Computed values

Within r2SCAN+rVV10, Hg6Cd11SnSe6S12 (P1) (no spin) is found to have an atomic volume of 26.3 A^3/atom.
The (0001) surface plane of CoIr2 (P-3m1, #164) (slab: large) was studied in DFT (r2SCAN), where its E_ads of H2O (r2SCAN) equals -0.46 eV.
Within r2SCAN+rVV10, Ra2CdO3 (Cmc21, #36) is found to have a crystallographic density D_x of 8.20 g/cm³, an E_compound − E_competing phases of 49 meV/atom and a cohesive energy (E_coh) of 4.33 eV per atom.
Within DFT (r2SCAN), SrGa2Si2O8 feldspar is found to have a calculated bandgap energy of 4.67 eV.
Within DFT (r2SCAN), Mo6GaSi11 (P21/m, #11) is found to have an atomic volume of 14.2 A^3/atom.
Within DFT (r2SCAN), CsAsF6 (R-3m, #166) is found to have a bulk modulus B_0 of 16 GPa.
Within DFT (r2SCAN), Hf2TaMoC4 (R-3m, #166) is found to have a crystallographic density D_x of 12.30 g/cm³, an E_compound − E_competing phases of 63 meV/atom, a cohesive energy (E_coh) of 7.83 eV per atom and a D(E_F) of 0.35 per eV per atom.
Within DFT (r2SCAN), the (311) surface plane of cubic Laves phase HfCo2 is found to have a surface formation energy of 2.53 J m⁻².
TiCu2Si2 (I4/mmm, #139) was studied in DFT (r2SCAN), where its bulk modulus B_0 equals 151 GPa.
InGaSeS2 (P-3m1, #164) was studied in r2SCAN+rVV10, where its atomic volume equals 23.6 A^3/atom.
Ti6TaPd9 (P4/mmm, #123) was studied in DFT (r2SCAN), where its atomic volume equals 15.6 A^3/atom.
HgAl (P4/nmm) was studied in DFT (r2SCAN), where its atomic volume equals 19.7 A^3/atom.
Within DFT (r2SCAN), HfTaOsSn (P4/nmm) is found to have a magnetic moment of 0.00 μB/atom.
The (111) surface plane of La3CSb (Pm-3m, #221) was studied in r2SCAN+rVV10 (remark: perhaps lowered by a distortion), where its surface formation energy equals 0.89 J m⁻².
Within hybrid DFT (HSE06), PbSnP4N8 (R3m) is found to have a calculated bandgap energy of 3.74 eV.
Within HSEsol, Sr4BiSe2I (I4/mmm, #139) is found to have an E_f of -1.79 eV per atom.
Within r2SCAN+rVV10, KLaHf2S6 (Pmc21) is found to have a modulus of elasticity in shear of 39 GPa and a Young's modulus of 101 GPa.
Cd2SbBr2 (P21, #4) was studied in r2SCAN+D4, where its magnetic moment equals 0.00 μB/atom.
Within DFT (r2SCAN), dilute-limit Cu incorporation in SrZr4C3N2 (R-3m, #166) is found to have a solution energy of Cu relative to its pure element of 2.43 eV, an enthalpy of solution of Cu at saturation of 2.58 eV, a change in crystal volume on incorporating a single copper impurity of 10.9 Å³ and a ΔH_sol(saturation) − ΔH_sol(elemental reference) of 0.15 eV.
H in an interstitial position (H_i) in Nb6BiTe (Pm-3, #200) was studied in revTPSS (remark: in a cell of 8 atoms), where its H binding energy (one added atom) equals -0.05 eV and its volume change on inserting one H atom equals 3.3 Å³.
Within DFT (r2SCAN), BaSi (Cmcm) (remark: another defect is cheaper) is found to have a lowest antisite pair formation energy of 4.29 eV.
Within DFT (r2SCAN), the (001) surface plane of Pa2GeSe (I41/amd, #141) is found to have an E_ad (intact H2, r2SCAN) of -0.30 eV.
Within DFT (r2SCAN), Hf2HgSnB3 (P-3m1) is found to have a crystallographic density D_x of 11.06 g/cm³, a cohesive energy (E_coh) of 5.68 eV per atom and a D(E_F) of 0.382 per eV per atom.
The (10-11) surface of VRe3C2 (P63/mmc) was studied in DFT (PBEsol), where its surface formation energy equals 3.47 J m⁻².
Within DFT (r2SCAN), a neutral Zn vacancy in chalcopyrite ZnGeP2 (I-42d) (Zn-rich) is found to have a defect formation energy of 3.18 eV.
Within r2SCAN+rVV10, In2AlAs3 (I-4m2, #119) is found to have an atomic volume of 26.2 A^3/atom.
In experiments on In0.25Ga0.75N (alloy, wurtzite, P63mc), the band gap is 2.71 eV (film, spectroscopic ellipsometry). InGa3N4 (Pmn21) was studied in hybrid DFT (HSE06), where its calculated minimum direct band gap equals 2.34 eV and its calculated fundamental gap including spin–orbit effects equals 2.34 eV.
Within the study of a defect in DD-RSH-CAM (with r2SCAN+rVV10's lattice and size correction), interstitial H in dimorphite (As4S3) (Pnma) is found to have a DD-RSH-CAM acceptor ionisation energy of the defect, measured from the valence band edge of 1.96 eV, a DD-RSH-CAM energy separation between the deepest defect level and the nearer of the VBM and CBM of 1.47 eV, a DD-RSH-CAM donor ionization energy of interstitial hydrogen (level below E_C) of 1.47 eV and a H⁺ interstitial formation energy for E_F at the top of the valence band (DD-RSH-CAM, chemical potential set by H2 gas) of 0.13 eV.
HfSnO4 (Pmmm, #47) was studied in hybrid DFT (HSE06), where its calculated bandgap energy equals 3.02 eV.
CsTl2Bi2Ta3O12 (R-3m, #166) was studied in DFT (r2SCAN), where its calculated minimum direct band gap equals 2.88 eV.
geversite (PtSb2) was studied in r2SCAN+rVV10, where its bulk modulus B_0 equals 123 GPa.
TaW3Bi (P4/nmm, #129) was studied in r2SCAN+rVV10, where its calculated bandgap energy equals 0.00 eV.